Computed values

At the rSCAN level, AlCuSiSe4 (space group #82) shows a calculated direct gap Eg,dir of 2.055 eV. At the GGA-PBEsol level, cubic SrTiO3 (space group Pm-3m) (-1% biaxial strain in the (001) plane) shows a calculated direct gap Eg,dir of 2.136 eV. As measured, unstrained SrTiO3 (perovskite, Pm-3m) has a smallest direct gap of 3.75 eV (ellipsometry). At the GW (G0W0 from PBE) level, Al2GeSiO7 (space group #8) shows a calculated direct gap Eg,dir of 6.218 eV. According to HSEsol, Ba2AlTaO6 (space group P4/mmm) has a calculated direct gap Eg,dir of 2.576 eV. At the HSE06@PBE level, LuRbSeTe (space group #25) shows a calculated direct gap Eg,dir of 2.355 eV. According to r²SCAN, HfZr2O6 (space group #164) (in the unit cell of Zr2TiO6) has a calculated direct gap Eg,dir of 4.402 eV. At the HSE06@PBE level, HfO2 (space group P42/nmc) (-2% biaxial strain in the (110) plane) shows a calculated direct gap Eg,dir of 6.445 eV. In experiments on unstrained HfO2 (monoclinic, P21/c), the smallest direct gap is 5.61 eV (powder, 300 K, diffuse reflectance). According to HSE06@PBE, AlGaO3 (space group #161) (+1% isotropic strain within the (0001) plane) has a calculated direct gap Eg,dir of 5.846 eV. Experiment gives AlGaO3 (alloy, R-3c) a band gap of 6.45 eV (film, XPS energy-loss onset).